{"compound": "GaIn2Mg", "space_group": "I-4m2", "method": "rVV10", "remark": "doubtful: it includes the strain energy of another functional's geometry", "heat of formation [eV atom⁻¹]": 0.00}
{"compound": "B4Lu2Pd5", "space_group": "Fmmm", "method": "PET-OMat-S (machine-learned potential)", "heat of formation [eV atom⁻¹]": -0.39}
{"compound": "O6Os2Sr", "space_group": "P63/mcm", "method": "DFT-PBEsol", "remark": "doubtful: two programs disagree under PBEsol", "heat of formation [eV atom⁻¹]": -1.51}
{"compound": "CuNi4Pt3", "space_group": "I4/mmm", "method": "rMS-RPBEl", "remark": "doubtful: it includes the strain energy of another functional's geometry", "heat of formation [eV atom⁻¹]": -0.08}
{"compound": "Cu3FeNi3", "space_group": "I4mm", "method": "DFT-r2SCAN", "heat of formation [eV atom⁻¹]": 0.04}
{"compound": "GeSi5Sn2", "space_group": "Amm2", "method": "DFT-r2SCAN", "heat of formation [eV atom⁻¹]": 0.13}
{"compound": "ScP (scandium phosphide)", "space_group": "P63/mmc", "method": "revTPSS", "heat of formation [eV atom⁻¹]": -1.46, "measured": "ScP (Fm-3m): formation enthalpy -343 kJ/mol (298 K, Knudsen effusion at 1767-2209 K)"}
{"compound": "SrZnO2 (strontium zinc oxide)", "space_group": "R-3m", "method": "DFT-r2SCAN", "heat of formation [eV atom⁻¹]": -2.20}